Calculated properties

1. rutile HfO2 (space group P42/mnm), +1% biaxial strain in the (001) plane: TM calculated band gap 3.92 eV; vs measured: unstrained HfO2 (phase not stated): band gap = 5.5 eV (bulk)
2. Al2PAs (space group P-4m2), at 4 GPa: HSE06 calculated band gap 1.84 eV
3. Lu2Ni2Al (space group Immm): HSE06 calculated band gap 0.00 eV
4. Al1 Ga2 In2 P5 (space group Imm2, #44): HSE06 calculated band gap 2.25 eV
5. Al3 P1 Sb2 (space group I4̄m2, #119), (001) in-plane biaxial strain of -4.5%: LDA calculated band gap 0.56 eV
6. GaAl2N3 (space group I-4m2): LDA calculated band gap 3.23 eV; vs measured: GaAl2N3 (alloy, P63mc): band gap = 4.87 eV (film, optical transmittance and reflectance)
7. F2 Ge1 Pb2 Te2 (space group P4̄m2, #115), at the lattice parameters of Ba₂GeTe₂F₂: rSCAN calculated band gap 0.47 eV
8. Au1 Br3 Cs4 (space group Cmmm, #65): HSE06 calculated band gap 3.91 eV